Calculated properties

r2SCAN meta-GGA run on FeTi4 (space group I4/m) finished: formation enthalpy = -0.1 eV atom⁻¹
revTPSS run on Ni3RuY2 (space group R-3m) finished: formation enthalpy = -0.3 eV atom⁻¹
HSE12 run on Ge7C (space group Amm2), +0.8% biaxial strain in the (001) plane finished: mean atomic volume = 20 Å³/atom
DFT (PBEsol) run on GaIn3Sb2As2 (space group P3m1) finished: G_VRH = 22.24 GPa, Hill Young's modulus EH = 57.94 GPa, single-crystal elastic constant C11 = 77.77 GPa, single-crystal elastic constant C12 = 36.25 GPa, single-crystal elastic constant C13 = 27.62 GPa, single-crystal elastic constant C33 = 102.7 GPa
HSE06+D3(BJ) run on Cu2TeI3Br3 (space group P1) finished: G_VRH = 9.94 GPa, Hill Young's modulus EH = 25.64 GPa, Poisson's ratio νH in the Hill approximation = 0.290
BLYP run on orthorhombic VInO4 finished: mean atomic volume = 15 Å³/atom; vs experiment: volume 13.53 Å³/atom (diffraction)
DFT-LDA run on γ-InSe, -0.8% uniaxial strain along [11-20] finished: strain energy = 0.324 meV/atom, uniaxial tensile stress (negative in compression) = -0.469 GPa
MACE-MPA-0 (machine-learned potential) run on rock-salt CaO (space group Fm-3m) finished: mean atomic volume = 14 Å³/atom; vs experiment: volume 13.94 Å³/atom (298 K, diffraction)
r2SCAN meta-GGA run on MoTiRu2Si4 (space group Pm) finished: mean atomic volume = 14 Å³/atom
r2SCAN meta-GGA run on IrNbTa2 (space group Ama2) finished: mean atomic volume = 17 Å³/atom
OFR2 run on Al6PdY2 (space group P-3m1) finished: formation enthalpy = -0.6 eV atom⁻¹
r2SCAN meta-GGA run on ordered MgP0.5As1.5 (space group Cmc21) finished: mean atomic volume = 24 Å³/atom